First-principles data

| Crystal | Symmetry | System | Theory | Remark | Mean atomic volume [Å³ per atom] | experiment |
|---|---|---|---|---|---|---|
| YInGa2O6 | P-3m1 | - | MACE-MPA-0 (machine-learned potential) | - | 12.4 | - |
| CdZnO2 (cadmium zinc oxide) | P3m1 | - | GGA-PBEsol | - | 13.9 | - |
| intermetallic FeCo3 | Cmmm | +2.25% uniaxial strain along [001] | GGA-PBEsol | - | 10.8 | - |
| PbAl2TiO6 (lead aluminum titanium oxide) | I-42m | - | GGA-PBEsol | - | 10.0 | - |
| Pt2BeGe (platinum beryllium germanide) | Fm-3m | - | r²SCAN | - | 13.6 | - |
| ScGa5N6 (scandium gallium nitride) | Cm | - | GFN1-xTB (tight binding) | - | 12.3 | - |
| CrVO4-type PVO4 | Cmcm | spins alternating (001) planes | r²SCAN | - | 10.7 | PVO4 (Cmcm): volume 10.65 Å³/atom (diffraction) |
| bcc Sb | - | - | PBE+D3(BJ) | - | 25.8 | Sb (R-3m): volume 29.96 Å³/atom (4 K, diffraction) |
| KNaFeF5 (potassium sodium iron fluoride) | C2/m | - | PBE+U | - | 14.8 | - |
| Na4Mn4PAs3 | Pmm2 | - | PET-OMat-S (machine-learned potential) | - | 18.1 | - |
| ZrGe3Si2N8 | C2 | -1.5% biaxial strain in the (001) plane | GGA-PBEsol | - | 11.0 | - |
| Ba2PbSnO6 (barium lead tin oxide) | P4/mmm | - | GGA-PBE | - | 15.6 | - |
| RbLiNb2S6 (rubidium lithium niobium sulfide) | R32 | - | MACE-MPA-0 (machine-learned potential) | - | 22.0 | - |
| VPtNi | Imm2 | -2% uniaxial strain along [100] | MACE-MPA-0 (machine-learned potential) | - | 13.1 | - |
| B1 RbCl | - | - | GGA-PBE | - | 37.5 | volume 35.63 Å³/atom (diffraction) |
| BaSrTi2O6 (barium strontium titanium oxide) | I4mm | +2% uniaxial strain along [100] | PET-OMAD-S+D3(BJ) (machine-learned potential) | doubtful | 12.1 | - |
| Pb4SSeTe2 | C2/m | +1.5% uniaxial strain along [100] | GFN1-xTB (tight binding) | - | 27.1 | - |
| hexagonal close-packed Al | - | - | AM05 | - | 16.2 | Al (Fm-3m): volume 16.41 Å³/atom (diffraction) |
| Zn5S3Se2 | R3m | - | GGA-PBEsol | - | 20.4 | - |
| Ge3Sn | P-4m2 | -1.2% uniaxial strain along [110] | TPSS | - | 26.5 | - |
| GeSe | F-43m | - | rev-vdW-DF2 | - | 31.3 | GeSe (Pnma): volume 22.57 Å³/atom (diffraction) |
| Fe4SeTe3 | P4mm | -1.5% uniaxial strain along [100] | PBE+D3(BJ) | - | 19.5 | - |
| thortveitite-type Y2Si2O7 | - | +1% uniaxial strain along [001] | MACE-MPA-0 (machine-learned potential) | - | 13.5 | unstrained Y2Si2O7 (C2/m): volume 12.91 Å³/atom (100 K, diffraction) |
| Hf3NbO8 | I-42m | - | GGA-PBE | - | 11.3 | - |
| MoWGeSi3 | P4mm | - | PET-MAD-S 1.6 (machine-learned potential) | - | 13.7 | - |
| CuMgPCl | I-4m2 | - | GGA-PBE | - | 18.8 | - |
| Zn2Sn3O8 | P63mc | -3% biaxial strain in the (0001) plane | GGA-PBEsol | - | 11.9 | - |
| intermetallic TiNbMo2 | P2/m | - | GGA-PBEsol | - | 15.8 | - |
| In4SeS | P3m1 | - | LDA | - | 24.3 | - |
| phenacite-type Ge3N4 | - | - | PET-MAD-S 1.6 (machine-learned potential) | - | 12.3 | - |
| LiAuO (lithium gold oxide) | Fddd | - | GGA-PBE | - | 13.3 | - |
| GeSi3O8 | P2/m | -0.8% uniaxial strain along [100] | rigid-ion Morse (force field) | - | 8.6 | - |